Computed values

Experiment gives NaOH (Cmcm) at ambient pressure a density of 2.03 g/cm³. Experiment gives NaOH (alpha, orthorhombic, Cmcm) a = 3.404 Å (300 K, Cmcm setting, synchrotron powder X-ray diffraction, on the paper's own axes). According to DFT-PBE, alpha-NaOH in Cmcm (at 1.5 GPa) has a unit-cell parameter a of 3.404 angstrom, a b-axis lattice constant of 10.94 angstrom, a lattice parameter c of 3.386 angstrom, a density ρ of 2.106 g/cm^3, a mean NN distance of 1.419 angstrom and a shortest O–X distance (X in the first shell) of 0.973 angstrom.

According to DFT-PBE, AlMoRuAu in F4̄3m (under an applied pressure of 2 GPa) has a unit-cell parameter a of 6.279 angstrom, a density ρ of 11.30 g/cm^3, a mean NN distance of 2.719 angstrom and a mean distance between the aluminum site and the 8 closest atoms of 2.719 angstrom.

According to PBE+U, Ba3FeNiO6 in R-3c has a unit-cell parameter a of 10.20 angstrom and a lattice parameter c of 11.05 angstrom.

Experiment gives unstrained Sr2RuO4 (I4/mmm) a = 3.887, c = 12.747 Å (diffraction). Experiment gives unstrained Sr2RuO4 (K2NiF4 type, I4/mmm) a density of 5.911 g/cm³. According to DFT-PBEsol, layered perovskite SRO214 in I4/mmm (-3% (001) biaxial strain) has a unit-cell parameter a of 3.716 angstrom, a lattice parameter c of 12.91 angstrom, a density ρ of 6.341 g/cm^3, a mean NN distance of 2.092 angstrom, a shortest Sr–X distance (X in the first shell) of 2.443 angstrom and a distance from Sr to its farthest first-shell neighbor of 2.671 angstrom.